Computed values

antifluorite K2ReBr6 (Fm-3m) / PET-OMat-S (machine-learned potential) (remark: not the ground state) / volume 33.6 Å^3/atom; vs measured: volume = 31.65 Å³/atom (diffraction)
Mg5Y (P4/mmm) / HISS / calculated VBM–CBM gap 0.00 eV
monoclinic AgRb$_2$Cl$_7$ (#12) / PET-MAD-S 1.6 (machine-learned potential) / E$_f$ -1.14 eV per atom
monoclinic Al$_2$CuY (#12), neutral interstitial O atom (O$_\text{i}$), 36-atom cell / PBEsol+U / density of states within about 0.4 eV of the Fermi energy 0.479 states/eV per atom
Nb$_2$SC MAX phase (#194) / r2SCAN meta-GGA / volume 13.8 Å^3/atom
monoclinic GaCd$_2$LiSeS$_3$ (#8) / DFT (PBEsol) / longitudinal sound speed in the polycrystalline material 4.179 km/s / isotropic aggregate V$_S$ 2.059 km/s / Debye temperature from elastic constants 241.5 K
tetragonal La$_2$AsSe(1 1 0) surface (#123), 12.1 Å film / DFT (PBEsol) (remark: doubtful) / electron work function 2.85 eV
hexagonal Ga$_3$AuPd$_2$Mg$_3$ (#189) / r2SCAN+SOC (remark: doubtful) / density of states within about 0.4 eV of the Fermi energy 0.287 states/eV per atom
tetragonal NbK$_2$RbO$_4$(1 0 0) surface (#121), 5.9 Å film / DFT (PBEsol) / valence band maximum below the vacuum level 4.46 eV
monoclinic VMgO$_2$ (#12), neutral interstitial Li atom (Li$_\text{i}$), 32-atom cell / HSE06 hybrid DFT (remark: doubtful) / cell spin magnetic moment 0.250 μB / maximum local spin moment 2.564 μB
CdHgTe2 (P3m1) / HSE06 hybrid DFT / unit-cell parameter a 4.637 Å / c 15.20 Å / density ρ 6.667 g/cc / mean distance to the closest neighbouring atom 2.841 Å / min. internuclear distance 2.840 Å
Cu3PS4 (Pmn21), Sb substituting for S (site 1 of 3), 1 in 16 / PBEsol+D3(BJ) (remark: doubtful: it includes the strain energy of another functional's geometry) / ΔE$_{sub}$ 2.59 eV
BeCd3Zn2Te6 (P1), Mn substituting for Zn (site 1 of 2), 1 in 4 / DFT (PBEsol) / cell spin magnetic moment 5 μB / maximum local spin moment 4.244 μB
Cd3Zn2S3Se2 (Imm2), neutral Cd vacancy (next to 2 S and 2 Se), 30-atom cell / HSE06 hybrid DFT / calculated widest gap in the density of states around E$_F$ 1.963 eV / calculated occupied-unoccupied gap 1.963 eV
tetragonal MoTa$_2$Si$_2$ (#127) / HSE03 / calculated VBM–CBM gap 0.00 eV
trigonal VMnCsCl$_6$(11$\bar{2}$0) surface (#149), 9.5 Å film / r2SCAN+rVV10 / maximum local spin moment 4.567 μB